Mo-Mn-Co compound MoMnCo$_2$ (space group Fm$\bar{3}$m)
functional: r²SCAN
mean atomic volume: 12.7 Å^3/atom

MgCu$_2$SiTe$_4$ (space group I$\bar{4}$2m)
functional: r²SCAN+rVV10
mean atomic volume: 27.4 Å^3/atom

NiMgSb$_2$O$_7$ (space group P$\bar{1}$)
functional: r²SCAN+U
mean atomic volume: 11.2 Å^3/atom

sodium beryllium nitride NaBeN (space group P6$_3$/mmc)
functional: r²SCAN
mean atomic volume: 9.9 Å^3/atom

Bi$_3$Y$_7$O$_{10}$Cl$_{10}$ (space group Pm)
functional: r²SCAN
mean atomic volume: 18.2 Å^3/atom

tungsten iron arsenide WFeAs$_4$ (space group P2$_1$/c)
functional: LDA
mean atomic volume: 16.3 Å^3/atom

sodium lithium iron oxide Na$_2$Li$_3$Fe$_5$O$_{10}$ (space group Pna2$_1$)
functional: r²SCAN+U+rVV10
mean atomic volume: 11.9 Å^3/atom

AgZn2AlSe3S (space group Cm)
functional: r²SCAN+rVV10
mean atomic volume: 22.5 Å^3/atom

Cd$_2$TeSe (space group Cmmm)
functional: r²SCAN+rVV10
mean atomic volume: 33.1 Å^3/atom

Ta$_3$HfIn$_3$Ba$_5$O$_{18}$ (space group P$\bar{1}$)
functional: r²SCAN
mean atomic volume: 14.2 Å^3/atom

silver titanium selenide AgTi$_3$Se$_6$ (space group P31m), spin-restricted
functional: r²SCAN
mean atomic volume: 24.5 Å^3/atom

nickel tantalate (space group Pbcn)
functional: r²SCAN+U
mean atomic volume: 11.2 Å^3/atom
experiment: NiTa2O6 (P42/mnm): volume 11.33 Å³/atom (diffraction)